At the DFT (r2SCAN) level, Ba2SrO3 (Immm, #71) (absolute temperature 300 K) shows a lattice thermal conductivity (a) of 3.0 W/(m K), a lattice thermal conductivity (b) of 2.7 W/(m K) and a lattice thermal conductivity (c) of 2.5 W/(m K).

At the DFT (r2SCAN) level, ZnIr2S4 (Fd-3m, #227) (absolute temperature 600 K) shows a lattice thermal conductivity of 13 W/(m K), an isotopically pure lattice thermal conductivity of 13 W/(m K), a lattice thermal conductivity in 100 nm grains of 6.4 W/(m K), a lattice thermal diffusivity of 5.9 mm²/s, an isochoric heat capacity of 2.24 MJ/(m³ K) and a heat capacity weighted anharmonic linewidth percent of frequency of 0.91.

At the r2SCAN+rVV10 level, ordered Ba0.2Ca0.8Te (C2/m, #12) (absolute temperature 600 K) shows a lattice thermal conductivity of 1.9 W/(m K), an isotopically pure lattice thermal conductivity of 1.9 W/(m K), a lattice thermal conductivity in 100 nm grains of 1.4 W/(m K), a lattice thermal diffusivity of 1.6 mm²/s, an isochoric heat capacity of 1.20 MJ/(m³ K) and a heat capacity weighted anharmonic linewidth percent of frequency of 4.2.

According to DFT (r2SCAN), monoclinic terbium niobate (absolute temperature 300 K) has a lattice thermal conductivity (a) of 5.3 W/(m K), a lattice thermal conductivity (b) of 4.0 W/(m K) and a lattice thermal conductivity (c) of 5.3 W/(m K).

At the r2SCAN+rVV10 level, RbDy2Cl7 (Pnma) (at 300 K) shows a lattice thermal conductivity (a) of 0.29 W/(m K), a lattice thermal conductivity (b) of 1.0 W/(m K) and a lattice thermal conductivity (c) of 0.73 W/(m K).

According to r2SCAN+U, CoPtRuO6 (P-31c, #163) (absolute temperature 300 K) (remark: metallic, and in good metals electrons carry most of the heat; the lattice part leaves out scattering by electrons, so may be too high) has a lattice thermal conductivity of 8.9 W/(m K), an isotopically pure lattice thermal conductivity of 8.9 W/(m K), a lattice thermal conductivity in 100 nm grains of 6.1 W/(m K), a lattice thermal diffusivity of 3.0 mm²/s, an isochoric heat capacity of 2.92 MJ/(m³ K) and a heat capacity weighted anharmonic linewidth percent of frequency of 1.0.

According to DFT (r2SCAN), Ag2CoCr2S6 (C2/m, #12) (absolute temperature 300 K) (remark: metallic, and in good metals electrons carry most of the heat; the lattice part leaves out scattering by electrons, so may be too high) has a lattice thermal conductivity of 7.3 W/(m K), an isotopically pure lattice thermal conductivity of 7.4 W/(m K), a lattice thermal conductivity in 100 nm grains of 4.7 W/(m K), a lattice thermal diffusivity of 3.9 mm²/s, an isochoric heat capacity of 1.90 MJ/(m³ K) and a heat capacity weighted anharmonic linewidth percent of frequency of 2.7.

At the DFT (r2SCAN) level, Sc3Te2S2 (C2/m, #12) (absolute temperature 300 K) (remark: metallic, and in good metals electrons carry most of the heat; the lattice part leaves out scattering by electrons, so may be too high) shows a lattice thermal conductivity (a) of 5.4 W/(m K), a lattice thermal conductivity (b) of 7.2 W/(m K) and a lattice thermal conductivity (c) of 5.2 W/(m K).

According to DFT (r2SCAN), BaCu4TiO(PO4)4 (P4212, #90) (absolute temperature 600 K) has a lattice thermal conductivity (a) of 2.0 W/(m K), a lattice thermal conductivity (b) of 2.0 W/(m K) and a lattice thermal conductivity (c) of 1.2 W/(m K).

According to DFT (r2SCAN), ordered BeGeAs0.5P1.5 (C2, #5) (absolute temperature 600 K) has a lattice thermal conductivity (a) of 24 W/(m K), a lattice thermal conductivity (b) of 22 W/(m K) and a lattice thermal conductivity (c) of 23 W/(m K).

According to DFT (r2SCAN), LiSrGaN2 (C2/m, #12) (absolute temperature 600 K) has a lattice thermal conductivity (a) of 1.7 W/(m K), a lattice thermal conductivity (b) of 1.5 W/(m K) and a lattice thermal conductivity (c) of 1.6 W/(m K).

According to DFT (r2SCAN), Ge3Si2O(PO4)6 (P-31c) (at 600 K) has a lattice thermal conductivity of 1.8 W/(m K), an isotopically pure lattice thermal conductivity of 1.8 W/(m K), a lattice thermal conductivity in 100 nm grains of 1.7 W/(m K), a lattice thermal diffusivity of 0.65 mm²/s, an isochoric heat capacity of 2.75 MJ/(m³ K) and a heat capacity weighted anharmonic linewidth percent of frequency of 5.2.

According to r2SCAN+U+rVV10, Fr2VCl6 (I4/mmm, #139) (absolute temperature 300 K) has a lattice thermal conductivity (a) of 0.99 W/(m K), a lattice thermal conductivity (b) of 0.99 W/(m K) and a lattice thermal conductivity (c) of 0.89 W/(m K).

At the r2SCAN+rVV10 level, wurtz-stannite Ag2CdSnS4 (absolute temperature 300 K) shows a lattice thermal conductivity (a) of 0.86 W/(m K), a lattice thermal conductivity (b) of 0.47 W/(m K) and a lattice thermal conductivity (c) of 0.65 W/(m K).

According to DFT (r2SCAN), ordered LiTa0.5Nb0.5O3 (R3, #146) (absolute temperature 300 K) has a lattice thermal conductivity of 4.9 W/(m K), an isotopically pure lattice thermal conductivity of 4.9 W/(m K), a lattice thermal conductivity in 100 nm grains of 3.8 W/(m K), a lattice thermal diffusivity of 1.7 mm²/s, an isochoric heat capacity of 2.97 MJ/(m³ K) and a heat capacity weighted anharmonic linewidth percent of frequency of 2.8.

According to DFT (r2SCAN), NaBa3BiO6 (R-3c, #167) (absolute temperature 300 K) has a lattice thermal conductivity (a) of 3.1 W/(m K), a lattice thermal conductivity (b) of 3.1 W/(m K) and a lattice thermal conductivity (c) of 3.4 W/(m K).

At the r2SCAN+U+rVV10 level, Mg3CoCl8 (R-3m, #166) (absolute temperature 300 K) shows a lattice thermal conductivity of 4.9 W/(m K), an isotopically pure lattice thermal conductivity of 4.9 W/(m K), a lattice thermal conductivity in 100 nm grains of 3.7 W/(m K), a lattice thermal diffusivity of 2.8 mm²/s, an isochoric heat capacity of 1.74 MJ/(m³ K) and a heat capacity weighted anharmonic linewidth percent of frequency of 2.3.

At the r2SCAN+rVV10 level, SrMg5Bi4 (P-3m1, #164) (absolute temperature 300 K) shows a lattice thermal conductivity (a) of 1.3 W/(m K), a lattice thermal conductivity (b) of 1.3 W/(m K) and a lattice thermal conductivity (c) of 1.3 W/(m K).

At the DFT (r2SCAN) level, Rh2Al9 (P21/c, #14) (absolute temperature 600 K) (remark: metallic, and in good metals electrons carry most of the heat; the lattice part leaves out scattering by electrons, so may be too high) shows a lattice thermal conductivity (a) of 1.4 W/(m K), a lattice thermal conductivity (b) of 1.4 W/(m K) and a lattice thermal conductivity (c) of 1.4 W/(m K).

At the r2SCAN+rVV10 level, EuMg2Bi2 (P-3m1, #164) (absolute temperature 300 K) shows a lattice thermal conductivity (a) of 5.9 W/(m K), a lattice thermal conductivity (b) of 5.9 W/(m K) and a lattice thermal conductivity (c) of 6.8 W/(m K). Measurements on it find a thermal conductivity of 3.9 W/(m K) (polycrystal, 305 K, less the electrons' part).

According to r2SCAN+rVV10, ordered Sr0.75Ca0.25Se (Cmmm, #65) (absolute temperature 300 K) has a lattice thermal conductivity of 9.1 W/(m K), an isotopically pure lattice thermal conductivity of 9.5 W/(m K), a lattice thermal conductivity in 100 nm grains of 5.6 W/(m K), a lattice thermal diffusivity of 6.7 mm²/s, an isochoric heat capacity of 1.37 MJ/(m³ K) and a heat capacity weighted anharmonic linewidth percent of frequency of 0.80.

At the DFT (r2SCAN) level, rosiaite-type strontium metaantimonate (absolute temperature 300 K) shows a lattice thermal conductivity (a) of 13 W/(m K), a lattice thermal conductivity (b) of 13 W/(m K) and a lattice thermal conductivity (c) of 4.9 W/(m K).

According to r2SCAN+U, terbium manganite (Pnma, #62) (absolute temperature 600 K) has a lattice thermal conductivity of 3.1 W/(m K), an isotopically pure lattice thermal conductivity of 3.2 W/(m K), a lattice thermal conductivity in 100 nm grains of 2.6 W/(m K), a lattice thermal diffusivity of 0.93 mm²/s, an isochoric heat capacity of 3.40 MJ/(m³ K) and a heat capacity weighted anharmonic linewidth percent of frequency of 4.1.

At the r2SCAN+U level, GdMnGe2O7 (Cmme, #67) (absolute temperature 600 K) shows a lattice thermal conductivity of 3.6 W/(m K), an isotopically pure lattice thermal conductivity of 3.6 W/(m K), a lattice thermal conductivity in 100 nm grains of 2.8 W/(m K), a lattice thermal diffusivity of 1.1 mm²/s, an isochoric heat capacity of 3.29 MJ/(m³ K) and a heat capacity weighted anharmonic linewidth percent of frequency of 3.0.